Calculated properties

Within DFT-r2SCAN, tetragonal AgCuIn2S4 (I-42m, no. 121) is found to have a static dielectric constant of 11.6.
hexagonal CsAlF4 (P-62m, no. 189) was studied in DFT-r2SCAN, where its static dielectric constant equals 6.1.
orthorhombic Mg2(PO4)Cl (Pna21, no. 33) was studied in DFT-r2SCAN, where its static dielectric constant equals 6.9.
Within DFT-r2SCAN, monoclinic SrLaMnN4 (P21/m, no. 11) is found to have a static dielectric constant of 18.3.
Within r²SCAN+U and HSE06, cubic Ba2FeScO6 (Fm-3m, no. 225) is found to have a static dielectric constant of 43.8.
YBi2O4I (P4/mmm) was studied in DFT-r2SCAN, where its static dielectric constant equals 25.0.
triclinic Sr2La2MgTi3O12 (P1, no. 1) was studied in DFT-r2SCAN, where its static dielectric constant equals 111.0.
trigonal SrPtTeO6 (P312, no. 149) was studied in DFT-r2SCAN, where its static dielectric constant equals 8.7.
monoclinic ZnMnGa4S8 (C2, no. 5) was studied in r²SCAN and HSE06, where its static dielectric constant equals 8.2.
trigonal Na14Cd2O9 (P-3, no. 147) was studied in DFT-r2SCAN, where its static dielectric constant equals 7.3.
hexagonal RbFe(HPO3)2 (P63mc, no. 186) was studied in r²SCAN+U and HSE06, where its static dielectric constant equals 7.4.
Within DFT-r2SCAN, ferroelectric LiNbO3 (R3c) is found to have a static dielectric constant of 34.4. Measurements on it find a static permittivity of 28 (single crystal, 298 K, component along modulating field).
tetragonal Sr5OS4 (I4, no. 79) was studied in r²SCAN and r²SCAN+rVV10, where its static dielectric constant equals 13.4.
monoclinic La2Ti2SiO9 (C2/m, no. 12) was studied in DFT-r2SCAN, where its static dielectric constant equals 31.9. Experiment gives it a static permittivity of 28 (powder, microwave dielectric measurement at 5 GHz).
Within DFT-r2SCAN, LaAlTeO6 (P-31c) is found to have a static dielectric constant of 13.6.
Within r²SCAN and r²SCAN+rVV10, monoclinic C5H4MgN2O5 (P21, no. 4) is found to have a static dielectric constant of 4.3.